DFT results

BN (P-6m2) by HSE06@PBE → calculated energy band gap 5.63 eV; vs observed: optical gap 6.04 eV (deep-UV cryogenic micro-photoluminescence of the exciton)
Bi5SbTe9 (Cm), sheet, 2 layers by DFT-LDA → calculated energy band gap 0.53 eV
Co3Cu (No. 12) by DFT (PBE) → calculated energy band gap 0.00 eV
ordered Ge0.125Si0.875(010) (No. 35), H-terminated 9.5 Å slab by HSE06@PBE → calculated energy band gap 1.31 eV
AlN(110) (No. 216), thickness t = 9.3 Å by DFT (PBEsol) → calculated energy band gap 2.62 eV; vs observed: bulk AlN (zincblende, F-43m): band gap 5.34 eV
HfSiO4(110) (No. 141), thickness t = 9.4 Å by HSE06@PBE → calculated energy band gap 6.14 eV; vs observed: bulk HfSiO4 (amorphous): band gap 6.0 eV
beta-Ge3N4 by DFT (PBEsol) → calculated energy band gap 1.79 eV
PtNiSi (No. 216) by DFT-LDA → calculated energy band gap 0.00 eV; vs observed: PtNiSi (P-62m): band gap 0 eV (metallic, no gap)
LiAgF2(11-20) (No. 194), thickness t = 5.9 Å by PBE+D4 → calculated energy band gap 1.97 eV
TeMoO6 (No. 99) by HSE06@PBE → calculated energy band gap 1.71 eV
LaNbO4 (No. 88) by HSE06@PBE → calculated energy band gap 6.18 eV; vs observed: LaNbO4 (C2/c): optical gap 4.35 eV (from a fit that allows for excitons, at an unstated temperature, by diffuse reflectance, on a powder)
Ta3Nb4W (No. 47) by DFT-LDA → calculated energy band gap 0.00 eV
cubic Ag2O(111) (No. 224), thickness t = 10.9 Å by LAK → calculated energy band gap 0.66 eV; vs observed: bulk Ag2O (Pn-3m): band gap 1.2 eV (300 K)
ordered Ge0.875Si0.125(001) (No. 12), H-terminated 8.0 Å slab by HSE06@PBE → calculated energy band gap 1.74 eV
ordered PbS0.5Se0.5(110) (No. 99), thickness t = 15.3 Å by DFT-LDA → calculated energy band gap 0.57 eV; vs observed: bulk PbS0.5Se0.5 (alloy, Fm-3m): band gap 0.33 eV (300 K)
MgGeCS (No. 25) by HSE06@PBE → calculated energy band gap 1.24 eV
WS2 (No. 194), 2D sheet, layer count 5 by HSE03 → calculated energy band gap 1.39 eV; vs observed: WS2 (P63/mmc): optical gap 1.98 eV (nanostructure, 1 layer, room-temperature photoluminescence)
L10 FePt(110) (No. 123), thickness t = 11.4 Å by DFT (PBE) → calculated energy band gap 0.00 eV
Nb2W2S5Te3 (No. 6) by PBE+D3(BJ) → calculated energy band gap 0.00 eV
HfSnS4(010) (No. 7), thickness t = 6.3 Å by PBE0@PBE → calculated energy band gap 2.30 eV
tetragonal GeO2 by r2SCAN meta-GGA → calculated energy band gap 2.40 eV; vs observed: optical gap 5.35 eV (rutile, direct-allowed transition)
ZrPtS2Se2 (Pm), sheet, 2 layers by PBE+D3(BJ) → calculated energy band gap 0.23 eV
AlGaPAs (Pmc21) by B3LYP → calculated energy band gap 2.37 eV
LaYO3(001) (No. 12), thickness t = 22.9 Å by HSE06 hybrid DFT → calculated energy band gap 4.74 eV
ordered Sn0.5Si0.5O2(100) (No. 113), thickness t = 9.1 Å by GLLB-SC → calculated energy band gap 4.26 eV
SiC(11-20) (No. 187), thickness t = 7.7 Å by HSE03 → calculated energy band gap 1.31 eV; vs observed: bulk SiC (phase not stated): band gap 3.0 eV (indirect)
Sc6FeSb2 (P-62m) by DFT (PBE) → calculated energy band gap 0.00 eV
MgPb4SnS6 (P2/m), (110) surface, 10.8 Å film by HSE06 hybrid DFT → calculated energy band gap 1.18 eV
Ga3P2As (Imm2) by DFT-LDA → calculated energy band gap 1.28 eV
SnSi2Ge3 (No. 5) by HSEsol → calculated energy band gap 0.58 eV
SnGeSi(100) (No. 46), H-terminated 6.2 Å slab by RPBE → calculated energy band gap 1.28 eV
MgNi2O4 (I41/a) by r2SCAN0 → calculated energy band gap 2.61 eV